DFT results

Formula, System, Functional, Volume [Å³ per atom], experiment
B4 ZnO, under biaxial strain of +0.5% in the (0001) plane, PET-MAD-S 1.6 (machine-learned potential), 11.9, "unstrained ZnO (P63mc): volume 11.90 Å³/atom (298 K, diffraction)"